Computed values

[DFT (PBEsol)] SnGeSi2O8 (Pm): total (electronic + ionic) dielectric constant = 12.5
[optB88-vdW] TiCoGe2Si2 (R3m), neutral Ti self-interstitial (Ti(i)), relative to the pure elements, supercell of 24 atoms (remark: doubtful: it includes the strain energy of another functional's geometry): energy of formation = 0.54 eV
[DFT (LDA)] NaTiWO4 (P3m1), sheet, 1 layer: magnetic moment per atom = 0.08 μ_B/atom
[MACE-MPA-0 (machine-learned potential)] Ga2Al2PSb3 (P-4m2), neutral Sb vacancy (next to 2 Al and 2 Ga), 32-atom cell, from the pure elements: energy of formation = 2.68 eV
[DFT (PBEsol)] Hg3STe2 (P3m1), (11-20) surface plane, film thickness 6.7 Å: E_vac − E_VBM = 5.10 eV
[rev-vdW-DF2] ScAuGe (P63mc), (11-20) surface plane, film thickness 4.3 Å (remark: doubtful: it includes the strain energy of another functional's geometry): E_surf = 1.34 J m⁻²
[DFT (PBEsol)] CsKSBr3I3 (R3m) (remark: doubtful: the cell and its end members may not have kept one structure): K2SBr3I3–Cs2SBr3I3 mixing energy (R3m endmembers as reference) = 2.013 meV per atom
[DFT (PBEsol)] CdZn5S6 (P3m1), Br substituting for S (site 1 of 6), 1 in 18: a = 3.862 Å, cell parameter along the c axis = 19.20 Å, average distance from the dopant site to its 4 nearest neighbors = 2.692 Å, volume change per atom = 2.802 %
[vdW-DF-C09] B1 titanium carbide, (001) surface plane, film thickness 6.4 Å: calculated bandgap = 0.00 eV
[MACE-MPA-0 (machine-learned potential)] Sc7AlN8 (Cmmm), neutral vacant Sc site (VSc) (site 2 of 3), relative to the pure elements, supercell of 32 atoms: energy of formation = 8.20 eV
[DFT (PBE)] Zr2MoRh3 (R-3m), neutral vacant Rh site (VRh), relative to the pure elements, supercell of 24 atoms: energy of formation = 2.78 eV
[DFT (r2SCAN)] WSSe (R3m), sheet, 3 layers (remark: doubtful): E_vac − E_VBM = 5.80 eV
[PW91] B20 PtAl (P213) (remark: doubtful: it includes the strain energy of another functional's geometry): formation energy per atom = -1.04 eV/atom [experimental value: formation enthalpy = -199.9 kJ/mol (quoted from the de Boer and Pretorius compilations)]
[DFT (r2SCAN)] S-phase MgCuAl2, (001) surface plane, film thickness 7.1 Å: calculated bandgap = 0.00 eV
[PBE+D3(BJ)] In3PAs2 (P3m1), (11-20) surface plane, film thickness 6.4 Å (remark: doubtful: it includes the strain energy of another functional's geometry): E_surf = 0.76 J m⁻²
[DFT (r2SCAN)] HfTi3N4 (C2/m), (010) surface plane, film thickness 4.6 Å: density of electronic states g(E) within roughly 0.2 eV on either side of the Fermi level = 0.568 states/eV per atom
[hybrid DFT (HSE06)] AlBAs2 (R3m), (11-20) surface plane, film thickness 3.7 Å: E_vac − E_VBM = 5.97 eV
[MACE-MPA-0 (machine-learned potential)] VHfZrNbO8 (I-4): average volume per atom = 11.2 A^3/atom
[WC] CdCl2 (Pnnm), (001) surface, 9.7 Å film (remark: doubtful: it includes the strain energy of another functional's geometry): E_surf = 0.34 J m⁻²
[PBE+D3(BJ)] MgCdZn6O8 (Cm): formation energy per atom = -1.56 eV/atom
[DFT (LDA)] rock-salt tin telluride, (001) surface plane, film thickness 16.0 Å: EA = 4.10 eV [experimental value: SnTe (Fm-3m): electron affinity = 4.2 eV (8e+20 carriers per cm³, from Al-Al2O3-SnTe junction, tunnelling)]
[HSE06@PBE] Ga6PN5 (Cm): calculated bandgap = 2.05 eV
[PBE+D3(BJ)] monoclinic indium monoselenide, atomically thin sheet, 1 monolayer: cleavage energy = 0.46 J m⁻²
[RPBE] Se (Pbam), S substituting for Se, 1 in 32 (remark: doubtful: it includes the strain energy of another functional's geometry): ΔE_sub = 0.45 eV
[DFT (PBE)] Ti2N2O (Cmc21), (010) surface plane, film thickness 6.1 Å: E_surf = 1.31 J m⁻²
[PBE+D4] ZnI2O6 (P3), neutral I vacancy (site 2 of 2), 27-atom cell, from the pure elements (remark: doubtful: it includes the strain energy of another functional's geometry): energy of formation = 7.30 eV
[DFT (PBEsol)] Cd3Hg2Te5 (I-4m2), (100) surface plane, film thickness 4.6 Å: average distance from each atom to its closest neighbor = 2.748 Å, extent of the slab's atomic coordinates along the surface normal = 2.918 Å, shortest nearest-neighbor distance = 2.745 Å
[PBE+D4] In2TeSe (R3m), atomically thin sheet, 3L (remark: doubtful): E_vac − E_VBM = 4.81 eV
[PBE+D3(BJ)] Mg2SSe (P-4m2): calculated bandgap = 2.68 eV
[DFT (PBE)] CsLiTeO4 (I-4): a = 6.033 Å, cell parameter along the c axis = 8.212 Å, density ρ = 3.682 g/cm^3, average distance from each atom to its closest neighbor = 2.047 Å, shortest nearest-neighbor distance = 1.845 Å
[DFT (LDA)] MoSeTe (P-3m1), atomically thin sheet, 4L: calculated min. direct gap = 1.292 eV
[PBEsol+D3(BJ)] langasite-type Ba3Zn3P2TeO14 (remark: doubtful: it includes the strain energy of another functional's geometry): formation energy per atom = -2.28 eV/atom